| compound | symmetry | case | experiment | functional | remark | result |
|---|---|---|---|---|---|---|
| vacancy-ordered double perovskite Br6Cs2Hf | - | - | - | HSE | - | computed smallest valence-to-conduction band gap at the same k-point 4.519 eV |
| Hf2S3Se3Ti | P1 | - | - | HSE06+D3(BJ) | - | formation energy from the elements -1.60 eV atom⁻¹ |
| CaH2MgN2 | Pnnm | - | - | GGA-PBEsol | doubtful: the cell and its end members may not have kept one structure | ΔE_mix vs. Ama2 MgHN and Ama2 CaHN 72.00 meV atom⁻¹ |
| Br6LiRb2Y | Fm-3m | using the Rb2LiYCl6 cell parameters | - | DD-RSH-CAM | - | computed smallest valence-to-conduction band gap at the same k-point 6.448 eV |
| HfN6NbTi4 | P4/mmm | - | - | mBEEF | - | electronic DOS in a window of about ±0.4 eV centered on the Fermi energy 0.422 states/eV per atom |
| AlGaInP3 | Imm2 | - | - | PET-OMAD-S+D3(BJ) (machine-learned potential) | - | elastic Debye temperature θD 364.0 K |
| InLaY2 | P4/mmm | - | - | HSE | - | electronic DOS in a window of about ±0.2 eV centered on the Fermi energy 0.896 states/eV per atom; average Fermi velocity 3.072 10⁵ m/s |
| CdMgP4Sn2 | I-4 | - | - | r2SCAN+D3(BJ)-ATM | - | formation energy from the elements -0.29 eV atom⁻¹ |
| BeSTeZn | Cm | - | - | r²SCAN | - | mean clamped-ion dielectric constant 6.529; n_avg (long-wavelength limit, mean over directions) 2.555 |
| CrIrTe | Cmcm | - | - | r2SCAN+D3(BJ) | - | volume per atom 19.9 Å3/atom |
| La2NiSb | Amm2 | using the Sc2NiSb cell parameters | - | r²SCAN | - | electronic DOS in a window of about ±0.2 eV centered on the Fermi energy 0.677 states/eV per atom; average Fermi velocity 3.889 10⁵ m/s |
| Sn2Ti | Fddd | - | - | LDA (VWN) | - | electronic DOS in a window of about ±0.2 eV centered on the Fermi energy 0.458 states/eV per atom |
| ZrNbSe4 | P2/m | - | - | r2SCAN+D3(BJ) | without LO-TO splitting | highest Γ-point phonon frequency 283 cm-1 |
| WRu2Zn | Fm-3m | at 10 GPa | - | LDA | - | min. optical phonon freq. at Γ (imag. as negative) 152.2 cm-1 |
| Ga4CO4 | Cmc21 | - | - | GGA-PBEsol | - | electron effective mass m* 0.27 m_e |
| Mg2HgZnSe4 | Pmm2 | - | - | GGA-PBEsol | - | Voigt–Reuss–Hill shear modulus 17.03 GPa; polycrystalline Young's modulus (Hill) 46.06 GPa; highest Γ-point phonon frequency of the simulation cell 286.6 cm-1; Poisson's ratio (Hill) 0.352; polycrystalline longitudinal sound velocity 3.839 km s⁻¹; polycrystalline shear wave velocity 1.832 km s⁻¹ |
| HfIrRhSn | I-4m2 | - | - | rSCAN | - | electronic DOS in a window of about ±0.2 eV centered on the Fermi energy 0.283 states/eV per atom; average Fermi velocity 2.799 10⁵ m/s |
| ordered MgSe0.5Te0.5 | I-42d | - | - | LDA | - | formation energy from the elements -1.03 eV atom⁻¹ |
| AlAsGa2P2 | P-3m1 | - | - | GGA-PBEsol | - | electronic DOS in a window of about ±0.2 eV centered on the Fermi energy 0.425 states/eV per atom; Voigt–Reuss–Hill shear modulus 37.77 GPa; polycrystalline Young's modulus (Hill) 100.0 GPa; single-crystal elastic constant C11 149.2 GPa; single-crystal elastic constant C12 64.29 GPa; single-crystal elastic constant C13 71.92 GPa |
| MgIn2S4 | I-42m | - | - | PET-OMat-S+D3(BJ) (machine-learned potential) | - | formation energy from the elements -0.90 eV atom⁻¹ |
| ordered Sc0.75Ga0.25N | C2/m | - | - | r²SCAN | - | computed smallest valence-to-conduction band gap at the same k-point 1.690 eV |
| Cd3Hg2Zn3S8 | P3m1 | - | - | r²SCAN | - | computed smallest valence-to-conduction band gap at the same k-point 0.993 eV |
| Ta2W5 | R-3m | - | - | HISS | - | electronic DOS in a window of about ±0.2 eV centered on the Fermi energy 0.303 states/eV per atom |
| Ni5AuSn6 | R-3 | at 12 GPa | - | TM | - | volume per atom 16.2 Å3/atom |
| Li2MgSe4Si | I-42m | - | - | LDA | doubtful: it includes the strain energy of another functional's geometry | formation energy from the elements -0.96 eV atom⁻¹ |
| CdPbSnTe3 | P3m1 | - | - | HSE | - | formation energy from the elements -0.37 eV atom⁻¹ |
| SnTe | P4_2/mmc | - | SnTe (Fm-3m): band gap = 0.2 eV | HSE | - | computed energy gap 0.00 eV |
| ordered SnS1.5Te0.5 | P-3m1 | +1% (0001) biaxial strain, out-of-plane dimension fixed | - | HSE06+D3(BJ) | - | computed smallest valence-to-conduction band gap at the same k-point 1.279 eV; strain energy 2.339 meV atom⁻¹; mean in-plane stress (negative in compression) 1.518 GPa |
| O3V2 | Immm | - | - | PBEsol+DMFT | - | largest lasting magnetic moment of any d shell in the paramagnetic regime 0.652 μ_B; highest instantaneous on-site magnetic moment of the d electrons 1.713 μ_B; quasiparticle mass enhancement 2.001 |
| O2Zr | Pbca | using the SnO2 cell parameters | unstrained O2Zr (phase not stated): electronic permittivity = 4.8 (from refractive index squared), refractive index = 2.173 | r²SCAN | - | min. optical phonon freq. at Γ (imag. as negative) 80.53 cm-1; mean clamped-ion dielectric constant 4.446; n_avg (long-wavelength limit, mean over directions) 2.109 |
| CuLaPd4 | Cmmm | - | - | r²SCAN | - | volume per atom 17.8 Å3/atom |
| H6IrK2Na | Fm-3m | - | - | r2SCAN+D3(BJ) | - | mean clamped-ion dielectric constant 3.242; n_avg (long-wavelength limit, mean over directions) 1.801; birefringence Δn (ne − no) 0.000 |